compound; space group; system; method; remark; result; expt.
AgZn2AlTe4; I-42m; In substituting for Al, 1 in 4; DFT-r2SCAN; -; "lattice constant a 6.245 Å; lattice constant c 12.30 Å; mean distance from the doped site to its 4 nearest neighbours 2.789 Å; change in volume per atom 1.345 %"; -
MgSnIn4S8; R3m; Pb dopant on an In site (6-fold site), 1-in-8 replacement; DFT-r2SCAN; -; "lattice constant a 7.848 Å; lattice constant c 18.93 Å; mean distance from the doped site to its 6 nearest neighbours 2.864 Å; change in volume per atom 1.210 %"; -
La5Co2Ge; Fmmm; -; DFT-r2SCAN; -; "lattice constant a 11.12 Å; lattice constant b 11.12 Å; lattice constant c 13.44 Å"; -
In5As2Sb3; C2/m; -; DFT-r2SCAN; -; "lattice constant a 13.99 Å; lattice constant b 4.161 Å; lattice constant c 10.39 Å"; -
SrZrAs2O8; C2/m; Si dopant on an As site, 1-in-6 replacement; DFT-HSE06; -; "lattice constant a 8.659 Å; lattice constant b 5.580 Å; lattice constant c 7.542 Å; mean distance from the doped site to its 4 nearest neighbours 1.631 Å; change in volume per atom -0.423 %"; -
Si4CGe3; I-42m; -; DFT-r2SCAN; -; "lattice constant a 5.250 Å; lattice constant c 10.38 Å; density 3.973 g/cm³; mean distance to the nearest neighbour 2.116 Å; shortest distance between two atoms 1.952 Å"; -
CaF2; Fm-3m; -; DFT-HSE06; -; lattice constant a 5.468 Å; a = 5.45 Å
wolframite-type MgMoO4; -; In dopant on a Mg site, 1-in-4 replacement; DFT-r2SCAN; -; "lattice constant a 4.733 Å; lattice constant b 5.721 Å; lattice constant c 4.949 Å; mean distance from the doped site to its 6 nearest neighbours 2.157 Å; change in volume per atom 2.828 %"; -
CsHgAlF6; P312; -; DFT-HSE06; -; "lattice constant a 5.676 Å; lattice constant c 6.272 Å"; -
Al3AsSb2; I-4m2; -; DFT-r2SCAN; -; "lattice constant a 4.254 Å; lattice constant c 18.01 Å"; -
GaAl2P3; P63mc; Sb dopant on a P site (next to 4 Al), 1-in-18 replacement; DFT-r2SCAN; -; "lattice constant a 3.880 Å; lattice constant c 19.18 Å; mean distance from the doped site to its 4 nearest neighbours 2.589 Å; change in volume per atom 2.099 %"; -
V5S8; C2/m; La dopant on a vanadium site (site 3 of 3), 1-in-10 replacement; DFT-r2SCAN; -; "lattice constant a 10.91 Å; lattice constant b 7.128 Å; lattice constant c 8.082 Å; mean distance from the doped site to its 6 nearest neighbours 2.831 Å; change in volume per atom 8.441 %"; -
Ta4CN3; P-6m2; -; DFT-r2SCAN; -; "lattice constant a 2.962 Å; lattice constant c 11.50 Å"; -
Y2Sc3In2N7; R3m; O dopant on a N site (site 3 of 7), 1-in-21 replacement; DFT-r2SCAN; -; "lattice constant a 3.309 Å; lattice constant c 55.89 Å; mean distance from the doped site to its 6 nearest neighbours 2.392 Å; change in volume per atom -0.216 %"; -
Sn2PtS5Se; -; nanosheet; DFT-HSE06; -; "lattice constant a 3.650 Å; lattice constant b 18.84 Å; height between the outermost atoms 2.952 Å"; -
Ca2RhAl3; P63/mmc; -; DFT-r2SCAN; -; "lattice constant a 5.573 Å; lattice constant c 8.786 Å; density 3.711 g/cm³; mean distance to the nearest neighbour 2.835 Å; shortest distance between two atoms 2.669 Å"; -
hexagonal GaS; -; Ni dopant on a S site, 1-in-16 replacement; r2SCAN+rVV10; -; "lattice constant a 3.572 Å; lattice constant c 14.84 Å; mean distance from the doped site to its 3 nearest neighbours 2.380 Å; change in volume per atom -4.817 %"; -
Zn2SiO4-V; Imma; Cu dopant on a Si site, 1-in-4 replacement; DFT-r2SCAN; -; "lattice constant a 5.742 Å; lattice constant b 11.65 Å; lattice constant c 8.391 Å; mean distance from the doped site to its 4 nearest neighbours 1.866 Å; change in volume per atom 1.454 %"; -
In4Al4P5Sb3; Pm; S dopant on a P site (site 4 of 5), 1-in-10 replacement; DFT-r2SCAN; -; "lattice constant a 8.542 Å; lattice constant b 4.178 Å; lattice constant c 12.37 Å; mean distance from the doped site to its 4 nearest neighbours 2.579 Å; change in volume per atom 0.047 %"; -
KCaAs; P4/nmm; -; DFT-r2SCAN; -; "lattice constant a 5.110 Å; lattice constant c 7.680 Å"; -
InGaAl3Sb5; R3m; As dopant on a Sb site (site 3 of 5), 1-in-20 replacement; DFT-r2SCAN; -; "lattice constant a 4.398 Å; lattice constant c 53.87 Å; mean distance from the doped site to its 4 nearest neighbours 2.545 Å; change in volume per atom -1.202 %"; -
LuH2O2Cl; Pnma; S dopant on a Cl site, 1-in-8 replacement; DFT-HSE06; -; "lattice constant a 12.83 Å; lattice constant b 3.521 Å; lattice constant c 6.232 Å; mean distance from the doped site to its 3 nearest neighbours 2.517 Å; change in volume per atom 0.339 %"; -
Sn7Ge2Si7; P2; Sb dopant on a Sn site (site 4 of 5), 1-in-14 replacement; DFT-r2SCAN; -; "lattice constant a 5.981 Å; lattice constant b 6.000 Å; lattice constant c 11.87 Å; mean distance from the doped site to its 4 nearest neighbours 2.625 Å; change in volume per atom 0.430 %"; -
Ru2RhCo3Al6; Pm; -; DFT-r2SCAN; -; "lattice constant a 6.475 Å; lattice constant b 2.933 Å; lattice constant c 8.204 Å"; -
Ba2CoReO6; Fm-3m; Ta dopant on a Re site, 1-in-4 replacement; DFT-r2SCAN; not the ground state; "lattice constant a 8.084 Å; mean distance from the doped site to its 6 nearest neighbours 1.996 Å; change in volume per atom 0.442 %"; -
InAl5P2As4; Pm; -; DFT-r2SCAN; -; "lattice constant a 6.954 Å; lattice constant b 4.011 Å; lattice constant c 9.851 Å"; -
LiLaPtSn; F-43m; -; DFT-r2SCAN; -; lattice constant a 6.947 Å; -
ZrSnS2Se2; P3m1; Cl dopant on a S site (next to 3 Zr), doped with 12.5% chlorine; r2SCAN+D3(BJ); -; "lattice constant a 3.725 Å; lattice constant c 12.10 Å; mean distance from the doped site to its 3 nearest neighbours 2.697 Å; change in volume per atom -0.354 %"; -
Ba5Ga; P4/mmm; -; DFT-r2SCAN; -; "lattice constant a 4.226 Å; lattice constant c 18.36 Å; density 3.831 g/cm³; mean distance to the nearest neighbour 3.875 Å; shortest distance between two atoms 3.523 Å"; -
YCo2Ge2; P4/nmm; -; DFT-r2SCAN; -; "lattice constant a 4.004 Å; lattice constant c 9.639 Å; density 7.564 g/cm³; mean distance to the nearest neighbour 2.485 Å; shortest distance between two atoms 2.326 Å"; -
Na4NpO5; I4/m; -; DFT-PBEsol; -; "lattice constant a 7.532 Å; lattice constant c 4.584 Å; density 5.224 g/cm³; mean distance to the nearest neighbour 2.160 Å; mean distance from Na to its 6 nearest neighbours 2.437 Å"; a = 7.535, c = 4.616 Å (298 K, diffraction)
Ru2Ni2Cu; I4/mmm; -; DFT-r2SCAN; -; "lattice constant a 2.612 Å; lattice constant c 17.50 Å; density 10.66 g/cm³; mean distance to the nearest neighbour 2.514 Å; shortest distance between two atoms 2.485 Å"; -